Calculated properties

A Ta-for-Hf substitution in PtHfSi (Pnma) (1/8 substitution) was studied in LDA, where its calculated ε(lowest unoccupied) − ε(highest occupied) equals 0.000 eV. Within AM05, a neutral Cs interstitial in CsCl-type CsH (Pm-3m) (32-atom cell, Cs-rich) (remark: doubtful: it includes the strain energy of another functional's geometry) is found to have a defect formation enthalpy ΔHf of 3.2 eV. Within PBE, a S-for-Cl substitution in PbClI (Pnma) (1/8 substitution) is found to have a length of lattice vector a of 8.852 Å, a lattice parameter b of 4.442 Å, a cell length c of 10.67 Å, a ⟨d⟩ from the doped site to its 3 NNs of 2.823 Å and a per-atom volume change ΔV/V0 of -3.069 %. Within PBE, ordered Co2Hf0.5Zr0.5Si0.5Ge1.5 (Amm2) is found to have an average volume per atom of 15 Å³ per atom. The (001) surface plane of α-cristobalite silicon dioxide (P4_32_12) (8.8-Å-thick slab) was studied in PBE, where its EA equals 3.8 eV. Experimentally, SiO2 (phase not stated) has an electron affinity of 0.9 eV. Within LDA, the (100) surface plane of CoLaSi (P4/nmm) (6.0-Å-thick slab) is found to have a work function Φ of 3.1 eV. In experiments on CoLaSi (P4/nmm), the work function is 2.7 eV. The (0001) surface plane of hexagonal gadolinium(III) oxide (11.9-Å-thick slab) was studied in PBE, where its EA equals 2.9 eV. As measured, Gd2O3 (Ia-3) has an electron affinity of 2.5 eV. Within PBEsol, the (001) surface plane of ordered CoGe0.5Si0.5 (P2_1) (17.8-Å-thick slab) (remark: doubtful: it includes the strain energy of another functional's geometry) is found to have a surface energy of 2.2 J m⁻². The (001) surface of PdAuSn6Bi2 (P2) (11.7 Å film) was studied in PBEsol (remark: doubtful), where its electronic DOS in a window of about ±0.2 eV centered on the Fermi energy equals 0.488 states/eV per atom. Within r2SCAN, the neutral Hg vacancy in HgPbS2 (R3m) (28-site supercell) is found to have a mean outward NN displacement Δr around the defect of 0.076 Å and a largest displacement magnitude among host-lattice atoms of 1.326 Å. Within SevenNet-0+D3(BJ) (machine-learned potential), the (010) surface of M'-YTaO4 (P2/c) (10.8 Å film) is found to have a surface energy of 1.0 J m⁻². The (001) surface plane of C54 titanium disilicide (Fddd) (10.6-Å-thick slab) was studied in PBEsol, where its electronic DOS in a window of about ±0.2 eV centered on the Fermi energy equals 0.558 states/eV per atom.